Simulation summary

With GFN1-xTB (tight binding), we obtain for Ge₅Si₆C₅ in Cm, #8 a volume of 16 Å^3/atom.

Calculations on tetragonal zirconium dioxide with GW (G₀W₀@PBE) yield a computed energy band gap of 5.5 eV. Experimentally, it has a band gap of 5.8 eV (tetragonal).

With r²SCAN, we obtain for T2-V₅B₂Si (+2% uniaxial strain along [001], other dimensions held) (remark: doubtful) an E(ε) − E(0) of 5.711 meV atom⁻¹.

Calculations on Ga2AlAs3 in Imm2 (+2% biaxial strain in the (001) plane, other dimensions held) with PBEsol+D3(BJ) yield an electron effective mass of 0.05 m_e.

With HSE06+D3(BJ), we obtain for ScInN₂ in R3̄m, #166 (+4.5% uniaxial strain along [1-100], other dimensions held) (remark: doubtful: it includes the strain energy of another functional's geometry) an E(ε) − E(0) of 68.18 meV atom⁻¹.

Calculations on MnAuAl4 in I422 with SevenNet-0 (machine-learned potential) (remark: doubtful: it relaxed to a cell whose proportions differ from the given one's by over 8%) yield a B_0 of 99 GPa.

Calculations on NbSiC2 in P63mc with PET-OMat-S (machine-learned potential) yield a G_Hill of 80.08 GPa, a Hill-averaged Young's modulus of 209.8 GPa, a C11 of 321.0 GPa, a C12 of 112.8 GPa, a C13 of 109.6 GPa and a C33 of 355.1 GPa.

Calculations on alpha-Sr3P2O8 in R-3m with LDA yield a volume of 12 Å^3/atom. Experiment gives it a volume of 12.76 Å³/atom (diffraction).